{"formula": "Ge₇Si₉", "sg": "Pm, #6", "case": "+2.4% biaxial strain parallel to (010)", "xc": "GGA-PBEsol", "remark": "doubtful: the gap is so narrow that the bands may be inverted", "average electron effective mass [m_e]": 0.25}
{"formula": "MnZn₃", "sg": "P4/mmm, #123", "case": "+0.8% biaxial strain parallel to (001)", "xc": "GGA-PBE", "N(E) within ~0.4 eV of E_F [states/eV per atom]": 0.425, "largest local spin magnetic moment μ_spin [μB]": 2.836, "strain energy [meV atom⁻¹]": 0.514, "avg. in-plane stress (+ = tension) [GPa]": 0.940, "experimental value": "unstrained MnZn3 (α): ordered moment = 2.5 μB (for Mn, neutron diffraction)"}
{"formula": "MnCoNi₂", "sg": "Pmmm, #47", "case": "+1.5% biaxial strain in (010), no Poisson relaxation", "xc": "GGA-PBEsol", "remark": "doubtful", "strain energy [meV atom⁻¹]": 5.901}
{"formula": "TaNb₂C₃", "sg": "P-3m1, #164", "xc": "GGA-PBE", "ΔE_f [eV/atom]": -0.65}
{"formula": "NaAgNb₂O₆", "sg": "R3, #146", "case": "at 2 gigapascals", "xc": "MACE-MPA-0 (machine-learned potential)", "V/N [Å³ per atom]": 12.5}
{"formula": "BaSnCO", "sg": "P3m1, #156", "case": "at 3 gigapascals", "xc": "GGA-PBEsol", "computed minimum direct band gap [eV]": 0.712}
{"formula": "WMoTe₄", "case": "isolated sheet, biaxial in-plane strain ε = +2.4%", "xc": "GGA-PBEsol", "strain energy [meV atom⁻¹]": 13.48, "mean in-plane 2D stress (positive = tensile) [N/m]": 2.434}
{"formula": "Be₁₅V₆Mn₈", "sg": "Fm-3m, #225", "xc": "GGA-PBE", "ΔE_f [eV/atom]": -0.06}
{"formula": "YVCoAu", "sg": "Amm2, #38", "xc": "SevenNet-0 (machine-learned potential)", "lowest ω_opt(Γ) (< 0 if imaginary) [cm⁻¹]": -71.63}
{"formula": "TaWSi₂", "sg": "P4/mmm, #123", "xc": "MACE-MPA-0 (machine-learned potential)", "VRH shear modulus G [GPa]": 58.25, "Hill Young's modulus E_H [GPa]": 148.9, "C11 [GPa]": 218.2, "C12 [GPa]": 184.3, "C13 [GPa]": -28.44, "C33 [GPa]": 324.2}
{"formula": "Al8Se5S3", "sg": "Pm", "xc": "PET-OMat-S+D3(BJ) (machine-learned potential)", "V/N [Å³ per atom]": 23.5}
{"formula": "Cs₂Cu₃ZrF₁₂", "sg": "R-3m, #166", "xc": "GGA-PBE", "remark": "doubtful", "N(E) within ~0.4 eV of E_F [states/eV per atom]": 0.329}
{"formula": "La₂YAlO₆", "sg": "C2/m, #12", "xc": "SevenNet-0 (machine-learned potential)", "VRH shear modulus G [GPa]": 46.49, "Hill Young's modulus E_H [GPa]": 126.0, "Poisson's ratio (Hill)": 0.355, "speed of sound (longitudinal, polycrystalline) [km/s]": 5.845, "v_t (polycrystal) [km/s]": 2.769, "Debye temperature from elastic constants [K]": 390.4}
{"formula": "Sb₄Se₃Te₃", "case": "isolated sheet, uniaxial Δa/a_0 = +2.25%, with a the shortest lattice vector", "xc": "GGA-PBE", "lateral strain ε_lat (in-plane) [%]": -0.569}
{"formula": "delafossite AgInO₂", "xc": "optB88-vdW", "bulk modulus B [GPa]": 112}
{"formula": "ZrSSe", "sg": "P-6m2, #187", "xc": "optB88-vdW", "remark": "doubtful", "N(E) within ~0.2 eV of E_F [states/eV per atom]": 0.189}
{"formula": "BAl3As4", "sg": "Amm2", "case": "+3% biaxial strain in the (100) plane, other dimensions held", "xc": "GFN1-xTB (tight binding)", "strain energy [meV atom⁻¹]": 19.43, "avg. in-plane stress (+ = tension) [GPa]": 4.904}
{"formula": "CsRbPtI₆", "sg": "F-43m, #216", "xc": "AM05", "average electron effective mass [m_e]": 0.38}
{"formula": "Ta3NbS8", "case": "sheet", "xc": "r²SCAN", "lowest ω_opt(Γ) (< 0 if imaginary) [cm⁻¹]": 98.59}
{"formula": "Pb₅S₄Se", "sg": "I4/mmm, #139", "xc": "PET-OMat-S (machine-learned potential)", "V/N [Å³ per atom]": 27.7}
{"formula": "hexagonal close-packed Li", "case": "+2% [11-20] uniaxial strain", "xc": "r2SCAN+rVV10", "N(E) within ~0.2 eV of E_F [states/eV per atom]": 0.456, "Fermi velocity averaged over the Fermi surface [10⁵ m/s]": 8.420, "strain energy [meV atom⁻¹]": 0.243, "applied uniaxial stress (σ > 0 for tension) [GPa]": 0.109}
{"formula": "HfNb₃S₈", "sg": "Cmmm, #65", "xc": "MACE-MPA-0 (machine-learned potential)", "ΔE_f [eV/atom]": -0.99}
{"formula": "HfTi₃Si₄", "sg": "Pm, #6", "case": "+2% biaxial strain parallel to (001)", "xc": "PW91", "V/N [Å³ per atom]": 16.0}
{"formula": "cubic perovskite SrNbO3", "sg": "Pm-3m", "xc": "PET-OMat-S (machine-learned potential)", "V/N [Å³ per atom]": 13.7, "experimental value": "SrNbO3 (Pnma): volume = 13.07 Å³/atom (diffraction)"}
{"formula": "In₄GaBi₅", "sg": "I-4m2, #119", "xc": "GGA-PBE", "lowest ω_opt(Γ) (< 0 if imaginary) [cm⁻¹]": 21.87}
{"formula": "FeAlO₃", "sg": "R32, #155", "case": "at 6 gigapascals", "xc": "LDA", "total magnetic moment per atom [Bohr magnetons per atom]": 0.00, "experimental value": "FeAlO3 (orthorhombic, Pna21) at ambient pressure: saturation moment per atom = 0.08 μB (powder, approximate, spontaneous magnetization per Fe)"}
{"formula": "AlBP₂", "sg": "P-4m2, #115", "xc": "GGA-PBE", "cell length a [angstrom]": 3.499, "unit cell dimension c [angstrom]": 5.238, "density ρ [g cm⁻³]": 2.583, "average nearest-neighbor distance ⟨d_NN⟩ [angstrom]": 2.126}
{"formula": "TlGaBiI", "sg": "P6₃mc, #186", "xc": "PET-OMAD-S (machine-learned potential)", "C44 [GPa]": 8.01}
{"formula": "Cu₆MnO₄", "sg": "P4₂/nmc, #137", "xc": "PBE+U", "largest local spin magnetic moment μ_spin [μB]": 4.570}
{"formula": "double perovskite Ba₂FeMoO₆", "sg": "Fm-3m, #225", "case": "at 4 gigapascals", "xc": "HSE", "largest local spin magnetic moment μ_spin [μB]": 3.914, "experimental value": "Ba2FeMoO6 (Fm-3m): ordered moment = 4.1 μB (for Fe, give or take 0.1, at 10 K, by neutron diffraction, on a powder)"}
{"formula": "AuCrS2", "sg": "P-3m1", "case": "on the lattice of AuCrSe2", "xc": "RPBE", "N(E) within ~0.2 eV of E_F [states/eV per atom]": 0.209, "Fermi velocity averaged over the Fermi surface [10⁵ m/s]": 3.124, "near-E_F spin polarization [%]": 50.58, "largest local spin magnetic moment μ_spin [μB]": 3.043}
{"formula": "TbCo₂Ni₃", "sg": "Cmmm, #65", "case": "+1% biaxial strain parallel to (100)", "xc": "GGA-PBEsol", "total magnetic moment per atom [Bohr magnetons per atom]": 1.62}